DFT results

compound & symmetry & system & theory & average volume per atom [Å³ per atom] & lab value \\
\hline
Ca$_{2}$Cu$_{2}$PAs & No. 187 & -1.6% uniaxial strain along [1-100] & HSE06 hybrid DFT & 19.2 & - \\
Mg$_{2}$Sn$_{3}$O$_{8}$ & No. 12 & - & OFR2 & 12.4 & - \\
PtS & No. 131 & at 9 GPa & PET-OMat-S (machine-learned potential) & 17.8 & PtS (P42/mmc) at ambient pressure: volume 18.36 Å³/atom (diffraction) \\
Ca$_{4}$SiGe & No. 166 & - & DFT (PBEsol) & 29.9 & - \\